Calculated properties

- TiW3O8 (P2/m, No. 10): PBEsol computed band gap Eg 0.0 eV
- NaCl-type SnS: PBEsol atomic volume 24 Å³/atom; vs experiment: volume 24.39 Å³/atom (diffraction)
- VW (Cmmm), +1% biaxial strain in the (001) plane: PBEsol atomic volume 15 Å³/atom
- HfSnCl8 (P2, No. 3), [100] axis strained uniaxially by -4.5%: LDA computed band gap Eg 2.4 eV
- TiFe3O6 (R3, No. 146), -1% biaxial strain parallel to (0001): SevenNet-0 (machine-learned potential) atomic volume 11 Å³/atom
- 1T-HfSe2 (P-3m1): PBE+D3(BJ) atomic volume 24 Å³/atom
- Ti3NbSi4 (Pmmm, No. 47): PBEsol E_f -0.6 eV/atom
- Sn3Si3C2 (P3m1, No. 156), in the unit cell of Ge3Si3C2: PBE D(E) averaged from about 0.2 eV below to about 0.2 eV above EF 0.292 states/eV per atom
- WNbS2Se2 (P3m1, No. 156): optB88-vdW atomic volume 21 Å³/atom
- PdAuAg6 (P4/mmm, No. 123), biaxially strained by -2.4% in the (001) plane, cell otherwise fixed: EAM (force field) strain energy per atom 16.24 meV atom⁻¹, mean in-plane stress (negative in compression) -7.140 GPa
- BaTiO2S (Pm), -2.4% uniaxial strain along [010], other dimensions held: HSE06 computed minimum vertical band gap 2.815 eV
- Lu2Se3 (R-3c, No. 167), in the unit cell of Lu2S3: PBEsol effective mass of electrons 0.54 mₑ
- LuScSi2O7 (C2), +5.4% shear strain between [010] and [001]: HSEsol computed minimum vertical band gap 6.601 eV
- SnSi3 (R3m), +1.5% uniaxial strain along [0001]: PBE strain energy per atom 2.296 meV atom⁻¹, applied uniaxial stress (σ > 0 for tension) 2.050 GPa
- NaCuH2S2 (Pccm, No. 49), -0.5% biaxial strain parallel to (010): r2SCAN distance from S to its farthest first-shell neighbor 1.353 Å
- double perovskite Ba2CoMoO6: PBEsol D(E) averaged from about 0.2 eV below to about 0.2 eV above EF 0.426 states/eV per atom, spin polarisation near the Fermi level -99.94 %, maximum local spin moment 2.572 μB; vs experiment: ordered moment 2 μB (for Co, 4 K, neutron diffraction)
- HfV (P-6m2, No. 187): PET-OMat-S (machine-learned potential) E_f 0.4 eV/atom
- calcite-type AlBO3, -3% biaxial strain parallel to (0001): PBEsol ε(0) 8
- InAl2P3 (Pmm2, No. 25), +3% [010] uniaxial strain, lateral dimensions fixed: HSE06@PBE computed minimum vertical band gap 2.102 eV
- HfGeTi2O8 (P2, No. 3), -1.2% biaxial strain parallel to (001): PBEsol atomic volume 12 Å³/atom
- Ba3SrTa2O9 (P-3m1, No. 164), -1.6% biaxial strain parallel to (11-20): r2SCAN computed minimum vertical band gap 4.071 eV
- Ge3SiC2 (P3m1, No. 156), at a pressure of 1 GPa: LDA D(E) averaged from about 0.2 eV below to about 0.2 eV above EF 0.286 states/eV per atom
- Sn2S3Se (Cm, No. 8), atomic ordering with P3m1 symmetry: PBE+D3(BJ) atomic volume 23 Å³/atom
- ZrTi2MoN4 (R3m, No. 160), at a pressure of 1.5 GPa: PBE a 3.075 Å, unit cell dimension c 30.18 Å, crystal density 6.831 g cm⁻³, average nearest-neighbour interatomic distance 2.155 Å, smallest first-neighbour distance of titanium 2.115 Å, distance from Ti to its farthest first-shell neighbor 2.160 Å